DFT results

Within r2SCAN+D3(BJ), the (010) surface plane of Ga3PAsSb (Cm) (4.1 Å thick layer) is found to have a conduction band minimum below the vacuum level of 3.7 eV.
Within MACE-MPA-0 (machine-learned potential), K2Al2ZrO6 (R-3m) is found to have a cell volume per atom of 16 Å^3/atom.
Cu substituting for Ni in Al3Ni2 (R-3m) (7.14% Cu) was studied in PBEsol, where its average DOS within approximately ±0.4 eV of the Fermi level equals 0.660 states/eV per atom.
Within LDA, Ag5PdSn2 (Pmm2) is found to have a cell volume per atom of 17 Å^3/atom.
Within PET-OMat-S (machine-learned potential), the (11-20) surface plane of In4GaP5 (R3m) (8.2 Å thick layer) is found to have a specific surface energy of 0.6 J m⁻².
A neutral Nb-site vacancy in AlNbN2 (R-3m) (vs. pure elements, 28 atoms/cell) was studied in LDA, where its E_f equals 3.1 eV.
GeO2 (P63/mmc) was studied in optB88-vdW, where its calculated band-gap energy equals 2.8 eV. In experiments on GeO2 (rutile, P42/mnm), the band gap is 4.68 eV.
theta-Al2Cu was studied in MACE-MPA-0 (machine-learned potential), where its cell volume per atom equals 15 Å^3/atom. As measured, it has a volume of 14.96 Å³/atom (diffraction).
The (11-20) surface plane of AlGaAs2 (P3m1) (8.0 Å thick layer) was studied in HSE06@PBE, where its calculated Eg^dir equals 2.328 eV.
Within PBEsol, the (10-10) surface plane of AgCl (P6_3mc) (14.6 Å thick layer) is found to have a specific surface energy of 0.0 J m⁻².
BaCaGa4P4 (P-3m1) was studied in PET-MAD-S 1.6 (machine-learned potential), where its cell volume per atom equals 22 Å^3/atom.
The (10-10) surface plane of LiGaS2 (P-3m1) (15.3 Å thick layer) was studied in PBE+D3(BJ), where its ionization energy equals 6.2 eV.